NiYSr8 (P-3m1) by DFT (r2SCAN) -> crystal density 2.89 g cm⁻³, cohesive energy of the solid 2.37 eV per atom, density of states at the Fermi level 0.66 per eV per atom
LuCd2NbO6 (R3) by r²SCANh -> computed energy band gap 3.7 eV
BaLu2F8 (I222) by DFT (PBE) -> ΔE_f -3.9 eV per atom
Al3Zr5B (P6_3/mcm) by DFT (r2SCAN) -> computed energy band gap 0.0 eV
LiDFP (LiPO2F2) (Cmcm) by r²SCAN+rVV10 -> bulk modulus B_0 40 GPa
Zr3Ca2Li5N7 (R3m) by DFT (r2SCAN) -> magnetization M 0.0 μB/atom
RhNiLa2O6 (P2_1/c) by DFT (r2SCAN) -> crystal density 7.27 g cm⁻³, energy above the convex hull of competing phases 4 meV per atom, cohesive energy of the solid 5.93 eV per atom, density of states at the Fermi level 0.11 per eV per atom
alpha-caesium chromium triiodide by DFT (PBE) -> maximum local magnetic moment 3.68 μ_B, magnetization 0.23 T, absolute value of the spin polarization at E_F 100 %, energetic preference for ferromagnetism over the lowest-lying alternative ordering 9 meV per magnetic atom [observed: CsCrI3 (β, Pbcn): ordered moment = 3.16 μB (for Cr, 1.2 K, neutron diffraction)]
NaGeO5P (Pna2_1) by DD-r²SCANH with spin-orbit coupling -> offset of the lowest direct gap above the band gap computed with DD-r²SCANH 0.00 eV
Pt2Co6H (P-3m1) by DFT (r2SCAN) -> crystal density 12.66 g cm⁻³, energy above the convex hull of competing phases 36 meV per atom, cohesive energy of the solid 4.74 eV per atom, density of states at the Fermi level 0.47 per eV per atom
β-mercury(I) molybdate (P2_1/c) by r²SCAN+rVV10 -> ΔE_f -1.4 eV per atom
Fe2O3(OH) (C2/m) by r²SCAN+U -> cell volume per atom 9 Å3/atom
Gd3CBr3 (I4132) by r²SCAN+rVV10 -> magnetization M 0.0 μB/atom
Co2MnN (C2) by DFT (r2SCAN) -> ΔE_f 0.0 eV per atom
MnZn2As2 (I-42m) by r²SCAN+rVV10 -> maximum local magnetic moment 4.16 μ_B, magnetization 0.00 T, energetic preference for ferromagnetism over the lowest-lying alternative ordering -132 meV per magnetic atom
Al2SiO5 (Cc) by r²SCAN0 -> computed energy band gap 9.3 eV [observed: Al2SiO5 (Pnma): band gap = 9.1 eV (single crystal, XPS valence edge plus core-level electron energy loss onset)]
InNbO3 (R3m) by DFT (r2SCAN) -> ΔE_f -2.2 eV per atom
Ti2SiO6 (Fdd2) by r²SCAN+U -> cell volume per atom 11 Å3/atom
TlRbBr3 (C2) by r²SCAN+rVV10 -> cell volume per atom 33 Å3/atom
ReSrLi3N3 (R-3) by hybrid DFT (HSE06) -> computed minimum direct band gap 1.90 eV
MnNiTl2Cl6 (P4/mmm), double counting: following, kelvin: 600 by PBEsol+DMFT at 600 K -> relative DMFT spectral weight of the magnetic ions at the poorer gap edge (taken as 0 for no gap or a gap set by a wide band) 19 %
Cr2RbF6 (Imma) by r²SCAN+U -> crystal density 3.61 g cm⁻³
CeLi2N2 (P-3m1) by DFT (PBE) -> crystal density 4.96 g cm⁻³, energy above the convex hull of competing phases -136 meV per atom, cohesive energy of the solid 4.60 eV per atom
AgBS3 (Cc) by DFT (r2SCAN) -> crystal density 3.88 g cm⁻³, energy above the convex hull of competing phases 8 meV per atom, cohesive energy of the solid 3.89 eV per atom